DFT results

formula & symmetry & system & theory & remark & result & observed \\
\hline
sodium uranate(V) (NaUO$_{3}$) & Pm$\bar{3}$m, No. 221 & - & PBEsol+U & - & V/N 16 Å3/atom & NaUO3 (Pnma): volume = 14.11 Å³/atom (diffraction) \\
TiPtPb & F$\bar{4}$3m, No. 216 & - & r²SCAN & - & unit-cell parameter a 6.298 Å; crystallographic density D$_{x}$ 11.97 g/cc; mean nearest-neighbor separation 2.727 Å & - \\
ordered In$_{0.4}$Al$_{0.6}$As$_{0.2}$Sb$_{0.8}$ & R3m, No. 160 & - & PET-OMat-S (machine-learned potential) & - & E$_{form}$ -0.2 eV per atom & - \\
C$_{2}$H$_{12}$F$_{6}$N$_{6}$Ti & C2/m, No. 12 & at 8 GPa & r2SCAN+D3(BJ) & - & crystallographic density D$_{x}$ 2.407 g/cc; mean nearest-neighbor separation 1.231 Å; shortest F–neighbor distance in the first coordination shell 1.747 Å; largest F–ligand distance in the first coordination shell 2.084 Å; relative volume change -23.75 % & - \\
TiNbCo4 & F-43m & - & PBEsol & - & E$_{form}$ -0.3 eV per atom & - \\
Sr$_{4}$Zn & I4/mmm, No. 139 & - & PBEsol & - & wavenumber of the lowest-lying optical phonon at the Brillouin zone centre (negative if imaginary) 41.95 cm⁻¹ & - \\
Ni$_{4}$Cu$_{5}$ & I4/mmm, No. 139 & - & PBEsol & without LO-TO splitting & highest-frequency Γ mode without LO–TO splitting 267 cm⁻¹ & - \\
HfVSn$_{2}$S$_{8}$ & P3m1, No. 156 & no spin & HSE06+D3(BJ) & - & V/N 20 Å3/atom & - \\
WMoSeTe3 & P-6m2 & - & r2SCAN+rVV10 & - & computed smallest direct gap 0.417 eV & - \\
Rb2MoF6 & P-3m1 & - & LDA & - & E$_{form}$ -2.9 eV per atom & - \\
ordered In$_{0.6}$Al$_{0.4}$P & C2/m, No. 12 & +1.2% biaxial strain in the (001) plane & PBEsol & - & density of states N(E) averaged over approximately E$_{F}$ ± 0.2 eV 0.454 states/eV per atom; energy relative to the unstrained structure 2.432 meV per atom; direction-averaged in-plane stress σ$_{ip}$ (positive for tension) 1.703 GPa & - \\
anti-CdI2-type dititanium monoxide & P$\bar{3}$m1, No. 164 & +1% uniaxial strain along [0001], other dimensions held & r²SCAN & - & mean nearest-neighbor separation 2.154 Å; shortest O–neighbor distance in the first coordination shell 2.154 Å; largest O–ligand distance in the first coordination shell 2.154 Å & - \\
C$_{10}$H$_{20}$MgO$_{12}$ & P$\bar{1}$, No. 2 & at 1 GPa & LDA & - & computed smallest direct gap 2.966 eV & - \\
BeHgCuS$_{3}$ & Imm2, No. 44 & - & MACE-MPA-0 (machine-learned potential) & without LO-TO splitting & highest-frequency Γ mode without LO–TO splitting 493 cm⁻¹ & - \\
ordered Hf$_{0.25}$Ti$_{0.75}$Ge & Pmmm, No. 47 & - & r²SCAN & - & computed bandgap energy 0.0 eV & - \\
NbSnPt$_{2}$S$_{8}$ & C2/m, No. 12 & - & OFR2 & - & density of states N(E) averaged over approximately E$_{F}$ ± 0.4 eV 0.211 states/eV per atom & - \\
RuRhNiAg & Cmm2, No. 35 & - & PBEsol & - & crystallographic density D$_{x}$ 11.21 g/cc; mean nearest-neighbor separation 2.498 Å; unit-cell parameter a 2.739 Å; b 4.465 Å; unit-cell edge length c 8.973 Å; Ag-site bond length averaged over the 10 nearest neighbours 2.713 Å & - \\
W3MnSe8 & R-3m & - & r2SCAN+rVV10 & - & V/N 21 Å3/atom & - \\
Co$_{2}$PtCu & Pmmm, No. 47 & - & SOGGA & - & magnetization M 0.9 μ_B/atom & - \\
InNiGaF$_{6}$ & P312, No. 149 & - & HSE06 & - & V/N 16 Å3/atom & - \\
Na$_{2}$CoNiO$_{4}$ & C2/m, No. 12 & - & PBEsol & - & unit-cell parameter a 10.42 Å; b 2.890 Å; unit-cell edge length c 5.116 Å; crystallographic density D$_{x}$ 4.968 g/cc; mean nearest-neighbor separation 2.013 Å; cell angle beta (conventional cell) 99.05 ° & - \\
TaNiGa & F$\bar{4}$3m, No. 216 & - & HSEsol & - & computed smallest direct gap 0.420 eV & - \\
SrCaPd2Cd4Si2 & C2 & - & HSEsol & - & density of states N(E) averaged over approximately E$_{F}$ ± 0.2 eV 0.386 states/eV per atom & - \\
GdCr$_{4}$C$_{4}$ & I4/m, No. 87 & - & SevenNet-0 (machine-learned potential) & - & wavenumber of the lowest-lying optical phonon at the Brillouin zone centre (negative if imaginary) 114.0 cm⁻¹ & - \\
Nb$_{3}$SnTe$_{6}$ & P6$_{3}$22, No. 182 & - & BEEF-vdW & - & E$_{form}$ -0.4 eV per atom & - \\
TlCaSbCl6 & P312 & on the lattice of CsCaSbCl6 & HSE06+BSE & - & E$_{b}$ (lowest direct exciton) 0.970 eV; optical gap (lowest bright exciton) 3.186 eV; n$_{BSE}$(589 nm) 2.141 & - \\
C$_{2}$H$_{6}$O$_{6}$ & P2$_{1}$/c, No. 14 & at 3 GPa & HSE06+D3 & doubtful: two programs disagree under rVV10 & unit-cell parameter a 5.792 Å; b 3.243 Å & C2H6O6 (P21/c): a = 6.121, c = 11.89 Å (298 K, powder X-ray diffraction, on the paper's own axes) \\
TiRuPt$_{2}$Si$_{5}$ & P3m1, No. 156 & -1.5% uniaxial strain along [0001] & r²SCAN & - & average lateral strain 0.559 % & - \\
CaReF$_{6}$ & R$\bar{3}$m, No. 166 & - & r²SCAN & - & magnetization M 0.4 μ_B/atom & - \\
Ag5Ge & C2/m & - & PET-MAD-S 1.6 (machine-learned potential) & - & Voigt–Reuss–Hill shear modulus 18.21 GPa; VRH-averaged elastic modulus E 51.03 GPa; isotropic Poisson ratio (VRH) 0.401; longitudinal wave speed c$_{L}$ in a polycrystal 3.373 km s⁻¹; polycrystalline shear wave velocity 1.369 km s⁻¹; Θ$_{D}$ (elastic) 178.0 K & - \\
Sb9Se4S2 & P-1 & - & PET-OMAD-S (machine-learned potential) & - & E$_{form}$ -0.1 eV per atom & - \\
MgScPdNi & F$\bar{4}$3m, No. 216 & - & PBEsol & without LO-TO splitting & highest-frequency Γ mode without LO–TO splitting 290 cm⁻¹ & - \\